Compound & Space group & System & Functional & Remark & Result & experiment \\
\hline
(001) PtCu surface & I4₁/amd & 9.5 Å thick film & TM & - & density of states within about 0.2 eV of the Fermi energy 1.196 states/eV per atom & - \\
Cu2CdSiSe3Te & Cm & (010) surface, 12.3 Å film & DFT (r2SCAN) & - & γ_surf 0.5 J/m^2 & - \\
MnCo₄ & P1̄ & - & DFT-PBEsol & - & volume 11 Å^3/atom & - \\
(010) InGa₃N₂As₂ surface & Cm & 3.6 Å thick film & hybrid DFT (HSE06) & doubtful: it includes the strain energy of another functional's geometry & γ_surf -0.1 J/m^2 & - \\
Hf6PtBi & Pm-3 & neutral Bi-on-Hf antisite, 32-atom cell & DFT (r2SCAN) & - & density of states within about 0.4 eV of the Fermi energy 0.759 states/eV per atom & - \\
Sc6Sn2Si & P-62m & (10-10) surface, 13.3 Å film & hybrid DFT (HSE06) & - & vacuum work function 3.6 eV & - \\
CaFe3O5 & Cmcm & - & DFT-PBEsol & - & density of states within about 0.4 eV of the Fermi energy 0.637 states/eV per atom; spin polarization near the Fermi level -72.33 %; highest spin magnetic moment among all atomic sites 3.602 Bohr magnetons & ordered moment 3.792 μB (for Fe, 5 K, neutron powder diffraction) \\
ScNbPd₆ & P4/mmm & neutral Nb-on-Sc antisite, supercell of 32 atoms & AM05 & - & density of states within about 0.4 eV of the Fermi energy 0.778 states/eV per atom & - \\